Simulation summary

MACE-MPA-0 (machine-learned potential) predicts that ordered Ta0.5Nb0.5C (Cm, monoclinic) has an E_f of -0.23 eV/atom.

PW91+U predicts that W3MoO12 (P4) (-3% biaxial strain in the (001) plane, other dimensions held) has a theoretical Eg of 1.26 eV.

DFT (r2SCAN) predicts that LuGa3 (Pm-3m) has a bulk modulus B of 79 GPa.

DFT (PBEsol) gives WO3 (P4/nmm) a G_VRH of 99.99 GPa, a VRH-averaged elastic modulus E of 254.6 GPa, a C11 of 351.3 GPa, a C12 of 207.4 GPa and a C13 of 100.0 GPa.

DFT (PBE) gives InGaP2 (P3m1) a volume per atom of 23.8 Å³ per atom.

MACE-MPA-0 (machine-learned potential) gives PdCo2 (I4/mcm, tetragonal) an E_f of 0.42 eV/atom.

SevenNet-0 (machine-learned potential) predicts that BaHgPb (C2/m, monoclinic) (+4.5% biaxial strain in the (001) plane) has an energy relative to the unstrained structure of 14.37 meV per atom and an avg. in-plane stress (+ = tension) of 1.394 GPa.

PBE+D3 gives CaFCl (P63/mmc) (+1.5% uniaxial strain along [1-100], other dimensions held) a theoretical minimum direct energy gap of 5.512 eV.

As measured, TiO2 (P42/mnm) has a volume of 10.41 Å³/atom (diffraction). DFT (LDA) gives cubic titania (Fm-3m, cubic) a volume per atom of 8.8 Å³ per atom.

GFN1-xTB (tight binding) predicts that Sn5Si (P-3m1, trigonal) has a bulk modulus B of 58 GPa.

PET-OMat-S (machine-learned potential) gives D022 VNi3 (+1% uniaxial strain along [001]) an energy relative to the unstrained structure of 0.646 meV per atom and an axial stress under uniaxial loading (tensile positive) of 1.833 GPa.

DFT (PBEsol) gives CuAu-ordered GaP0.5As0.5 (on the lattice of Al2PAs) a bulk modulus B of 72 GPa.

DFT (PBEsol) gives BaTaO3 (Pm-3m, cubic) a cell length a of 4.073 Å, a density of 9.003 g/cm^3 and a mean nearest-neighbor separation of 2.205 Å.

WC predicts that manganese(II) telluride (P63/mmc, hexagonal) has a total magnetic moment per atom of 0.99 μ_B/atom.

LDA (VWN) predicts that TiBiRu2O6 (R3, rhombohedral) has a density of states within about 0.2 eV of the Fermi energy of 0.696 states/eV per atom.

DFT (PBE) predicts that KCaCO3F (P-6m2, hexagonal) (+2% biaxial strain in the (0001) plane, other dimensions held) has an effective mass of electrons of 0.61 mₑ.

DFT (r2SCAN) gives TaVO5 (Cmcm, orthorhombic) a maximum first-shell O–neighbour separation r_max of 1.954 Å.

PBEsol+D3(BJ) gives PbZnS2 (R-3m, rhombohedral) an E_f of -0.61 eV/atom.

vdW-DF-cx gives CoPdGe2 (P21, monoclinic) (-3% biaxial strain in the (001) plane) a density of states within about 0.2 eV of the Fermi energy of 0.513 states/eV per atom.

PBE0 predicts that ordered GeSe0.25S0.75 (Pm, monoclinic) has a theoretical Eg of 1.36 eV.

DFT (PBE) predicts that PrCr4C4 (P42/n) has an E_f of 0.02 eV/atom.

DFT (PBEsol) predicts that AuNiS2 (R-3m, rhombohedral) has a theoretical Eg of 0.00 eV.

PET-OMat-S (machine-learned potential) gives TaFeAl10 (P312, trigonal) an E_f of -0.13 eV/atom.

DFT (PBE) gives TiCo6Pb3Si3 (P3m1, trigonal) (on the lattice of TiCo6Ge3Si3) a density of states within about 0.4 eV of the Fermi energy of 0.730 states/eV per atom.